Computed values

| formula | symmetry | system | theory | remark | highest-frequency Γ mode without LO–TO splitting [cm-1] | expt. |
|---|---|---|---|---|---|---|
| ruthenium tetraoxide (RuO4) | I-42m, #121 | external pressure of 3 GPa | rVV10 | without LO-TO splitting | 918 | - |
| Zn2Hg2STe3 | R3m, #160 | - | Stillinger-Weber (force field) | without LO-TO splitting | 392 | - |
| PdAg5 | Cmmm, #65 | under biaxial strain of +2.4% in the (100) plane | PBEsol | without LO-TO splitting | 178 | - |
| Ga3AlPAs3 | Amm2, #38 | - | PET-OMat-S (machine-learned potential) | without LO-TO splitting | 362 | - |
| zircon-type yttrium vanadate | - | sheared by +3% between the [001] and [100] axes | PBEsol | without LO-TO splitting | 902 | unstrained YVO4 (I41/amd): highest zone-centre phonon = 891.1 cm⁻¹ (Raman) |
| In2Ga2As3Sb | P3m1, #156 | +1.6% [1-100] uniaxial strain, lateral dimensions fixed | GFN1-xTB (tight binding) | without LO-TO splitting | 241 | - |
| B2PAs | Pmc2_1, #26 | under biaxial strain of +2.4% in the (001) plane | PBEsol+D3(BJ) | without LO-TO splitting | 766 | - |
| SrTlO6I | P312 | - | r2SCAN+D3(BJ)-ATM | without LO-TO splitting | 697 | - |
| HfNb2Mo3 | Cmmm, #65 | - | PBEsol | without LO-TO splitting | 236 | - |
| MgCd2ZnTe4 | P-42m | - | r2SCAN | without LO-TO splitting | 253 | - |
| calcium magnesium dioxide (CaMgO2) | P4/nmm, #129 | - | PBEsol | without LO-TO splitting | 682 | - |
| AgAuCu2Sn8 | I4/mmm | - | r2SCAN | without LO-TO splitting | 147 | - |